Simulation summary

rhombohedral Ti3Mg2 (R-3m, rhombohedral)
functional: PET-OMat-S (machine-learned potential)
stiffness matrix element C44: 25.94 GPa
polycrystalline Poisson's ratio ν (Hill average): 0.344
longitudinal acoustic velocity (polycrystalline average): 5.109 km s⁻¹
S-wave velocity of the polycrystalline material: 2.493 km s⁻¹
ΘD (elastic): 312.4 K

SnGeSSe (R3m)
functional: MACE-MPA-0 (machine-learned potential)
stiffness matrix element C44: 16.60 GPa
polycrystalline Poisson's ratio ν (Hill average): 0.311
longitudinal acoustic velocity (polycrystalline average): 3.100 km s⁻¹
S-wave velocity of the polycrystalline material: 1.623 km s⁻¹
ΘD (elastic): 185.8 K

chalcopyrite copper indium selenide (I-42d, tetragonal)
functional: r²SCAN
stiffness matrix element C44: 33.08 GPa
highest Gamma-point phonon wavenumber of the calculated cell: 210.4 cm^-1
polycrystalline Poisson's ratio ν (Hill average): 0.333
longitudinal acoustic velocity (polycrystalline average): 4.037 km s⁻¹
S-wave velocity of the polycrystalline material: 2.018 km s⁻¹
ΘD (elastic): 231.9 K
measured: Poisson's ratio = 0.35 (polycrystal, 295 K, from pulse-echo speeds of sound), longitudinal speed of sound = 3.77 km/s (diamond-like, literature experiment), transverse speed of sound = 2.1 km/s (diamond-like, literature experiment), Debye temperature = 221.9 K (chalcopyrite)

Cs3SO4H (P-43m)
functional: GGA-PBEsol
stiffness matrix element C44: 10.51 GPa
polycrystalline Poisson's ratio ν (Hill average): 0.276
longitudinal acoustic velocity (polycrystalline average): 3.019 km s⁻¹
S-wave velocity of the polycrystalline material: 1.680 km s⁻¹
ΘD (elastic): 195.5 K

trigonal PdAuIn2 (P-3m1, trigonal)
functional: PET-OMat-S (machine-learned potential)
stiffness matrix element C44: 25.22 GPa
polycrystalline Poisson's ratio ν (Hill average): 0.415

tetragonal Y3Rh2In (P4/mmm, tetragonal)
functional: PET-OMAD-S (machine-learned potential)
stiffness matrix element C44: 40.18 GPa
polycrystalline Poisson's ratio ν (Hill average): 0.335
longitudinal acoustic velocity (polycrystalline average): 4.059 km s⁻¹
S-wave velocity of the polycrystalline material: 2.022 km s⁻¹
ΘD (elastic): 243.0 K

rhombohedral TlGaPAs (R3m, rhombohedral)
functional: PET-MAD-S 1.6 (machine-learned potential)
stiffness matrix element C44: 26.48 GPa
polycrystalline Poisson's ratio ν (Hill average): 0.287
longitudinal acoustic velocity (polycrystalline average): 3.978 km s⁻¹
S-wave velocity of the polycrystalline material: 2.172 km s⁻¹
ΘD (elastic): 246.0 K

rhombohedral RbAlIn2Cl6 (R3, rhombohedral)
functional: HSE
stiffness matrix element C44: 2.17 GPa

tetragonal ZrTa2CN2 (I4mm, tetragonal)
functional: GGA-PBEsol
stiffness matrix element C44: 125.8 GPa
unscreened plasma energy in the basal plane: 9.182 eV
resistivity–mean free path product in the basal plane: 5.519 10⁻¹⁶ Ω m²
polycrystalline Poisson's ratio ν (Hill average): 0.259
longitudinal acoustic velocity (polycrystalline average): 6.496 km s⁻¹
S-wave velocity of the polycrystalline material: 3.704 km s⁻¹

rhombohedral HgCd2S2Se (R3m, rhombohedral)
functional: PET-OMAD-S (machine-learned potential)
stiffness matrix element C44: 13.30 GPa
polycrystalline Poisson's ratio ν (Hill average): 0.374
longitudinal acoustic velocity (polycrystalline average): 3.555 km s⁻¹
S-wave velocity of the polycrystalline material: 1.593 km s⁻¹
ΘD (elastic): 180.5 K

Li6NI3 (P-3m1)
functional: MACE-MPA-0 (machine-learned potential)
stiffness matrix element C44: 19.32 GPa
polycrystalline Poisson's ratio ν (Hill average): 0.238
longitudinal acoustic velocity (polycrystalline average): 3.747 km s⁻¹
S-wave velocity of the polycrystalline material: 2.197 km s⁻¹
ΘD (elastic): 265.5 K

Sn2NiF6 (P-3)
functional: BEEF-vdW
stiffness matrix element C44: 8.35 GPa
highest spin moment of any atom: 1.684 μB
polycrystalline Poisson's ratio ν (Hill average): 0.234
longitudinal acoustic velocity (polycrystalline average): 2.926 km s⁻¹
S-wave velocity of the polycrystalline material: 1.723 km s⁻¹
ΘD (elastic): 228.2 K

CuZnHgBTe4 (I-4)
functional: MACE-MPA-0 (machine-learned potential)
stiffness matrix element C44: 26.33 GPa
polycrystalline Poisson's ratio ν (Hill average): 0.315
longitudinal acoustic velocity (polycrystalline average): 3.351 km s⁻¹
S-wave velocity of the polycrystalline material: 1.741 km s⁻¹
ΘD (elastic): 192.1 K

tetragonal KNaLiVS4 (I-4, tetragonal)
functional: SevenNet-l3i5 (machine-learned potential)
stiffness matrix element C44: 9.50 GPa
polycrystalline Poisson's ratio ν (Hill average): 0.322
longitudinal acoustic velocity (polycrystalline average): 3.940 km s⁻¹
S-wave velocity of the polycrystalline material: 2.020 km s⁻¹
ΘD (elastic): 230.5 K

tetragonal Ti2Pt (I4/mmm, tetragonal)
functional: MACE-MPA-0 (machine-learned potential)
stiffness matrix element C44: 108.1 GPa
polycrystalline Poisson's ratio ν (Hill average): 0.327
longitudinal acoustic velocity (polycrystalline average): 5.266 km s⁻¹
S-wave velocity of the polycrystalline material: 2.670 km s⁻¹
ΘD (elastic): 354.0 K

Sc3GaAl2N6 (P-3m1)
functional: PET-OMAD-S (machine-learned potential)
stiffness matrix element C44: 107.1 GPa
polycrystalline Poisson's ratio ν (Hill average): 0.258
longitudinal acoustic velocity (polycrystalline average): 9.079 km s⁻¹
S-wave velocity of the polycrystalline material: 5.185 km s⁻¹
ΘD (elastic): 798.5 K

tetragonal Ti4IrPt (P4/mmm, tetragonal)
functional: MACE-MPA-0 (machine-learned potential)
stiffness matrix element C44: 101.8 GPa
polycrystalline Poisson's ratio ν (Hill average): 0.330
longitudinal acoustic velocity (polycrystalline average): 5.423 km s⁻¹
S-wave velocity of the polycrystalline material: 2.730 km s⁻¹
ΘD (elastic): 364.4 K

trigonal CsLiTeBr6 (P312, trigonal)
functional: GGA-PBEsol
stiffness matrix element C44: 5.00 GPa
highest Gamma-point phonon wavenumber of the calculated cell: 260.6 cm^-1
polycrystalline Poisson's ratio ν (Hill average): 0.323
longitudinal acoustic velocity (polycrystalline average): 2.176 km s⁻¹
S-wave velocity of the polycrystalline material: 1.113 km s⁻¹
ΘD (elastic): 110.6 K

wurtzite aluminium arsenide
functional: r²SCAN
stiffness matrix element C44: 36.04 GPa
highest Gamma-point phonon wavenumber of the calculated cell: 368.1 cm^-1
polycrystalline Poisson's ratio ν (Hill average): 0.259
longitudinal acoustic velocity (polycrystalline average): 6.040 km s⁻¹
S-wave velocity of the polycrystalline material: 3.447 km s⁻¹
ΘD (elastic): 401.7 K
measured: AlAs (F-43m): Poisson's ratio = 0.27, longitudinal speed of sound = 5.7 km/s (approximate, derived from GaAs/AlAs superlattice line frequencies with elastic model, along growth axis, Raman folded acoustic phonons); AlAs (cubic, F-43m): Debye temperature = 417 K (300 K)

rhombohedral MgCr2SnO6 (R3, rhombohedral)
functional: MACE-MPA-0 (machine-learned potential)
stiffness matrix element C44: 93.14 GPa
polycrystalline Poisson's ratio ν (Hill average): 0.295
longitudinal acoustic velocity (polycrystalline average): 7.561 km s⁻¹
S-wave velocity of the polycrystalline material: 4.076 km s⁻¹
ΘD (elastic): 610.7 K

trigonal Hf2SSeTe2 (P3m1, trigonal)
functional: r2SCAN+rVV10
stiffness matrix element C44: 10.75 GPa
polycrystalline Poisson's ratio ν (Hill average): 0.219

tetragonal TiNbZn2 (P4/mmm, tetragonal)
functional: PET-OMAD-S (machine-learned potential)
stiffness matrix element C44: 108.3 GPa
polycrystalline Poisson's ratio ν (Hill average): 0.332
longitudinal acoustic velocity (polycrystalline average): 5.194 km s⁻¹
S-wave velocity of the polycrystalline material: 2.607 km s⁻¹
ΘD (elastic): 352.1 K

rhombohedral Pb3HgSe3Te (R3m, rhombohedral)
functional: GFN1-xTB (tight binding)
remark: doubtful: the cell is unstable against strain in DFT
stiffness matrix element C44: 75.45 GPa
polycrystalline Poisson's ratio ν (Hill average): 0.300
longitudinal acoustic velocity (polycrystalline average): 3.847 km s⁻¹
S-wave velocity of the polycrystalline material: 2.054 km s⁻¹
ΘD (elastic): 230.1 K

tetragonal V2AgPd5 (I4/mmm, tetragonal)
functional: SevenNet-l3i5 (machine-learned potential)
remark: not the ground state
stiffness matrix element C44: 80.93 GPa
polycrystalline Poisson's ratio ν (Hill average): 0.345
longitudinal acoustic velocity (polycrystalline average): 4.826 km s⁻¹
S-wave velocity of the polycrystalline material: 2.350 km s⁻¹
ΘD (elastic): 317.6 K